Formula  Space group  Case  observed  Functional  Remark  Result
GaInO$_{3}$ II  -  -0.75% uniaxial strain along [11-20]  -  PBEsol  -  minimum optical phonon frequency ω$_{min}$ at the Γ point (imaginary modes negative) 82.22 cm-1; relative permittivity ε$_{r}$ (electronic contribution, averaged over directions) 4.595; directionally averaged long-wavelength refractive index 2.143
HgAcO$_{6}$I  P312  +3% biaxial strain in the (0001) plane  -  PBEsol  without LO-TO splitting  highest phonon wavenumber at q = 0 (without LO–TO splitting) 666 cm-1
gamma-TaNO  -  -4.5% uniaxial strain along [001], other dimensions held  unstrained TaNO (C2/m): smallest direct gap = 2.59 eV (powder, optical)  HISS+SOC  -  calculated direct gap E$_{g}$,dir 4.215 eV
TlCu3O2  P-3m1  -  -  MACE-MPA-0 (machine-learned potential)  -  incompressibility 24 GPa
Ga$_{2}$In$_{2}$STe$_{3}$  P3m1  -1.5% biaxial strain in the (0001) plane  -  r2SCAN+D3(BJ)  -  length of lattice vector a 4.023 angstrom; length of lattice vector c 17.16 angstrom; crystal density 5.410 g/cm^3; ⟨d$_{NN}$⟩ 2.604 angstrom; shortest bond length from Ga to its first coordination sphere 2.423 angstrom; maximum first-shell bond length around gallium 2.652 angstrom
Ir$_{4}$SbAs$_{3}$Se$_{4}$  R3  -  -  PBEsol  -  atomic volume 18.0 A^3/atom
Sn$_{3}$Cr$_{2}$Ge  Amm2  -  -  r2SCAN  -  E$_{f}$ 0.51 eV atom⁻¹
BiAgCd  P6$_{3}$mc  on the lattice of SrAgBi  -  HSE06  -  average DOS within approximately ±0.2 eV of the Fermi level 0.160 states/eV per atom
Fe$_{2}$As$_{2}$O$_{7}$  C2/m  -  -  CHGNet 0.3.0 (machine-learned potential)  doubtful: it relaxed to a cell whose proportions differ from the given one's by over 8%  atomic volume 12.7 A^3/atom
Bi$_{2}$Au$_{2}$CaBa  P$\bar{3}$m1  -  -  BLYP  doubtful: it includes the strain energy of another functional's geometry  E$_{f}$ -0.78 eV atom⁻¹
AlGaCdSSe$_{3}$  P1  -  -  WC  -  hole conductivity effective mass (directional harmonic mean) 0.509 m_e
Fe$_{7}$Mn  Fm$\bar{3}$m  -  -  r2SCAN  doubtful: two programs disagree under PBEsol  net spin moment 2.92 μB per atom